Computed values

## GaGe₂Li₅O₈ [Cc], pair: Ga Li
a learned potential results
lowest energy to swap two atoms with a machine-learned force field (MLFF-optimized cells, not reoptimized by DFT): 0.60 eV
E(lowest other ordering) − E(crystal) from an ML potential (ML-relaxed cells without DFT relaxation, smallest cells only unless clearly negative in another): 2 meV per atom

## Sr3Pd4P4 [Immm]
DFT-r2SCAN results
calculated band-gap energy: 0.00 eV

## O₇Pb₂Tb₂ [Fd3̄m]
DFT-r2SCAN results
modulus of rigidity: 80 GPa
Young's modulus of elasticity: 206 GPa

## MgO₄Pu [Cmmm]
DFT-r2SCAN results
elongation of the Wulff polyhedron: 1.04
flatness of the equilibrium crystal shape: 1.35
Wulff area ratio A_{hkl}/A_total for the dominant form: 32 %
mean specific surface energy of the Wulff polyhedron: 0.861 J m-2
formation energy of a 5 nm nanoparticle: -2.688 eV atom⁻¹
Wadell sphericity of the Wulff polyhedron: 0.91

## Li8TaNb7O24 [R3], Rh on Ta's site
r2SCAN, against HSE06's band edges results
donor ionisation energy (E_C − E_D): 3.11 eV
acceptor ionization energy: 2.21 eV
trap depth of the deepest defect level, relative to the nearest band edge: 2.51 eV
peak emission energy E_em of the defect: 1.84 eV
classical capture barrier: 1.23 eV

## UH2Br2 [C2/m]
r2SCAN+rVV10 results
largest site-resolved magnetic moment: 1.62 Bohr magnetons
J_s: 0.26 T

## InLi₃O₈P₂ [C2/m]
DFT-r2SCAN results
mass density: 3.81 g/cm³
formation energy ΔE_cp relative to the most competing phases: 18 meV per atom
energy of cohesion: 5.03 eV atom⁻¹

## CuSbSe [Pnma]
DFT-r2SCAN results
mass density: 5.90 g/cm³
formation energy ΔE_cp relative to the most competing phases: 0 meV per atom
energy of cohesion: 3.16 eV atom⁻¹

## 413 MAX phase AlN₃Ti₄, neutral aluminum monovacancy
DFT-r2SCAN results
change in total cell magnetization due to one vacancy: 0.00 Bohr magnetons

## Mg2HgZnSe4 [I-42m]
DFT-HSE06 results
calculated band-gap energy: 2.13 eV

## PdSe2O5 [C2/c]
derived from HSE06, and from the study of doping limits (r2SCAN+rVV10, against HSE06's band edges) results
Fermi energy range ΔE_F between the two doping limits: 2.75 eV

## CsF₃Fe [C2/c]
r2SCAN+U results
mass density: 5.00 g/cm³
formation energy ΔE_cp relative to the most competing phases: -18 meV per atom

## SnBi [I-4m2]
r2SCAN+rVV10 results
magnetic moment per atom: 0.00 μ_B/atom

## RbMo3S3 [P63/m], (11-20) surface
DFT-r2SCAN results
surface energy σ: 0.27 J m-2

## Sr(N3)2 [Fddd]
DFT-HSE06 results
ΔH_f: -0.09 eV atom⁻¹
observed: formation enthalpy = 0.0107 eV/atom (298 K)

## NpAs2 [P4/nmm]
r2SCAN+rVV10 results
V/N: 21.7 Å3/atom
observed: volume = 20.95 Å³/atom (diffraction)